monoclinic Sr2ZrTiO6 (space group C2/m), +0.8% isotropic strain within the (001) plane / PBEsol / volume: 12.9 Å³/atom
orthorhombic Cu3PS4 (copper(I) tetrathiophosphate) (space group Pmn2_1), -0.5% isotropic strain within the (010) plane / LDA / volume: 16.3 Å³/atom; vs lab value: unstrained Cu3PS4 (Pmn21): volume = 17.52 Å³/atom (diffraction)
monoclinic K2HfCl2I4 (space group C2/m) / rev-vdW-DF2 / volume: 36.3 Å³/atom
trigonal ScCuSSe (space group P3m1) / MS1 / volume: 19.9 Å³/atom
tetragonal AuInSb2 (space group P4mm) / HSE06 / volume: 24.4 Å³/atom
rutile MgF2 (space group P42/mnm) / PET-OMat-S (machine-learned potential) / volume: 11.4 Å³/atom; vs lab value: volume = 10.87 Å³/atom (diffraction)
Cu2ZnSnS4 (space group I-4) / SevenNet-l3i5 (machine-learned potential) / volume: 20.4 Å³/atom; vs lab value: volume = 20.02 Å³/atom (293 K, diffraction)
cubic perovskite CsYbCl3 (space group Pm-3m) / PBEsol+SOC / volume: 30.4 Å³/atom
tetragonal Ba2O (space group P4/nmm) / SevenNet-l3i5 (machine-learned potential) (remark: doubtful: it relaxed to a cell whose proportions differ from the given one's by over 8%) / volume: 41.3 Å³/atom
rhombohedral LaPdCu2 (space group R3m) / PBEsol / volume: 18.7 Å³/atom
tetragonal Hf4PtPd (space group P4/mmm), under uniaxial strain of +2.4% in the [001] direction / LDA / volume: 18.4 Å³/atom
tetragonal ZrTiZn (space group I4mm) / PBEsol / volume: 17.7 Å³/atom
orthorhombic Mn2Fe2HfZrSi4 (space group C222) / HSE06 / volume: 14.9 Å³/atom
orthorhombic K3H2F (space group Immm) / SevenNet-l3i5 (machine-learned potential) / volume: 21.7 Å³/atom
MgZrN2 (space group R-3m), -3% biaxial strain in the (0001) plane / PET-OMat-S (machine-learned potential) / volume: 11.1 Å³/atom
orthorhombic Ba2Pd3P (space group Pmm2) / r2SCAN / volume: 25.3 Å³/atom
rhombohedral NaAgF6 (space group R-3), under uniaxial strain of +1% in the [1-100] direction / LDA / volume: 12.3 Å³/atom
orthorhombic ordered Si0.5Ge0.5 (space group Pmma), +4.5% isotropic strain within the (010) plane / GFN1-xTB (tight binding) / volume: 24.6 Å³/atom
tetragonal Ta3ZrW2 (space group P4/mmm) / HSE06 / volume: 18.0 Å³/atom
monoclinic ScSb3SeTe5 (space group Pm) / LDA / volume: 29.8 Å³/atom
In2GaAsP2 (space group I-4m2) / HSE06 / volume: 24.7 Å³/atom
orthorhombic HfTi2SiO8 (space group Cmm2), under an applied pressure of 6 GPa / r2SCAN / volume: 10.0 Å³/atom
perovskite KZnF3 (space group Pm-3m), at 10 GPa / LDA / volume: 11.4 Å³/atom; vs lab value: KZnF3 (Pm-3m) at ambient pressure: volume = 13.29 Å³/atom (diffraction)
BiCuO4 (space group Cmmm), +0.5% biaxial strain in the (001) plane / HSE06 / volume: 11.5 Å³/atom
monoclinic In2TeS4 (space group C2/m) / r2SCAN+D3(BJ)-ATM+SOC / volume: 26.3 Å³/atom
orthorhombic Zr2Ta3Al (space group Cmmm) / PBEsol / volume: 18.6 Å³/atom
MoNi4 (space group I4/m) / HSE12 / volume: 11.2 Å³/atom; vs lab value: volume = 11.66 Å³/atom (diffraction)
tetragonal LaAgIn3 (space group I4mm) / BEEF-vdW / volume: 27.0 Å³/atom
orthorhombic LaYMn2Co2P4 (space group C222) / MACE-MPA-0 (machine-learned potential) / volume: 14.8 Å³/atom
orthorhombic NiAu2Cu (space group Pmmm) / r2SCAN / volume: 14.2 Å³/atom
hexagonal Ta3SnPb2Se6 (space group P-62m) / HSE06 / volume: 24.1 Å³/atom
tetragonal HfPd2Al (space group I4/mmm) / LAK / volume: 16.9 Å³/atom